Computed values

Q: What does GGA-PBEsol give for LaCoIn5 (P4/mmm)?
A: The volume is 22.7 Å³/atom.

Task: estimate the r2SCAN+rVV10 result for Ge2SbTe2Se (Pm).
Answer: lattice constant a 8.508 Å, lattice constant b 3.890 Å, lattice constant c 10.40 Å, density 5.802 g/cm³, mean distance to the nearest neighbour 2.661 Å and β of the conventional cell 90.13 °

Task: estimate the DFT-LDA result for Pb4SnSTe4 (I4/mmm) (-1.6% axial strain in the [001] direction).
Answer: energy relative to the unstrained cell 3.733 meV/atom and uniaxial stress, positive in tension -2.501 GPa

Q: What does r²SCAN give for YWO4 (Cmmm) (+1.5% biaxial strain parallel to (010))?
A: The calculated band gap is 0.00 eV.

Q: What does HSE give for La8P4Se2S (C2/m)?
A: The density of states within about 0.4 eV of the Fermi level is 0.422 states/eV per atom.

Task: estimate the r²SCAN result for Li2MgCdSb2 (P-4m2).
Answer: calculated smallest direct gap 1.385 eV

Task: estimate the TASK result for Al3TeSe2 (C2/m) (keeping the Ga3TeSe2 lattice).
Answer: calculated smallest direct gap 2.810 eV

Task: estimate the GGA-PBEsol result for PbSb2O6 (P-31m) (+1.5% uniaxial strain along [1-100]).
Answer: lattice constant a 5.386 Å, lattice constant c 5.340 Å, density 6.843 g/cm³, mean distance to the nearest neighbour 2.069 Å, shortest distance from Pb to its first shell of neighbours 2.554 Å and longest distance from Pb to its first shell of neighbours 2.560 Å
In experiments on unstrained PbSb2O6 (P-31m), a = 5.301, c = 5.379 Å (diffraction).